Q: What does r²SCAN+SOC give for Y3Zn2Ga (P-3m1)?
A: The volume is 22.7 Å³ per atom.

Task: estimate the HSE12 result for SrIn2CdCl6 (R3) (on the lattice of CaIn2CdCl6).
Answer: theoretical smallest direct gap 4.599 eV

Task: estimate the r²SCAN+D3(BJ) result for triclinic C14H14N4O6 (#2) (P = 3 GPa).
Answer: lattice constant a 3.390 Å, lattice constant b 7.251 Å, lattice constant c 12.18 Å, density 1.882 g/cm³, mean distance to the nearest neighbour 1.131 Å and shortest distance from H to its first shell of neighbours 1.017 Å
As measured, C14H14N4O6 (P-1) has a = 3.671, b = 7.603, c = 12.478 Å (single crystal, 100 K, single-crystal X-ray diffraction, on the paper's own axes).

Q: What does r²SCAN+rVV10 give for trigonal SnGeTe3 (#162)?
A: The volume is 31.8 Å³ per atom.

Q: What does DFT (PBEsol) give for tetragonal hafnium zirconium titanium oxide (HfZrTi2O8) (#111)?
A: The formation energy is -3.27 eV per atom.

Q: What does MACE-MPA-0 (machine-learned potential) give for monoclinic Cd3Y4Fe2 intermetallic (#10)?
A: The lowest optical phonon at the zone centre (negative if imaginary) is 58.24 cm⁻¹.

Task: estimate the DFT (PBEsol) result for rhombohedral LiCoSi2O6 (#146).
Answer: mean electron effective mass 2.92 electron masses

Q: What does r2SCAN meta-GGA give for trigonal niobium tungsten aluminum carbide (Nb3WAl2C2) (#156)?
A: The density is 7.907 g/cm³, the mean distance to the nearest neighbour is 2.325 Å, the lattice constant a is 3.083 Å, the lattice constant c is 13.79 Å and the mean distance from the W site to its 3 nearest neighbours is 2.118 Å.

Task: estimate the r²SCAN+D3(BJ) result for La2GeBr2 (P-3m1) (+1.12% shear strain between [1-100] and [11-20]) (remark: doubtful).
Answer: hole mass (harmonic mean over directions) 0.983 m_e

Task: estimate the PET-MAD-S 1.6 (machine-learned potential) result for TaW2 (Fd-3m).
Answer: volume 17.1 Å³ per atom

Q: What does DFT (PBEsol) give for orthorhombic cerium monosilicide (#62)?
A: The density of states within about 0.2 eV of the Fermi level is 3.180 states/eV per atom, the spin polarisation near the Fermi level is 45.41 % and the largest spin moment on one atom is 0.429 μB.

Q: What does r2SCAN meta-GGA give for MgMn2NbO6 (P1)?
A: The formation energy is -2.54 eV per atom.

Q: What does r2SCAN meta-GGA give for trigonal Mg3Cd3S4Se2 (#156) (-1.5% (0001) biaxial strain)?
A: The mean electron effective mass is 0.22 electron masses.

Task: estimate the r2SCAN meta-GGA result for monoclinic potassium gallium phosphide (K3GaP2) (#15).
Answer: density 1.874 g/cm³, mean distance to the nearest neighbour 2.721 Å, lattice constant a 13.25 Å, lattice constant b 8.760 Å, lattice constant c 7.921 Å and β of the conventional cell 106.3 °

Task: estimate the DFT (PBEsol) result for tetragonal CrGeAl2 (#139) (P = 20 GPa).
Answer: change in volume -12.43 %

Q: What does HSE06 hybrid DFT give for ScNi4Zn (F-43m) (+0.75% biaxial strain in the (001) plane)?
A: The theoretical band gap is 0.00 eV.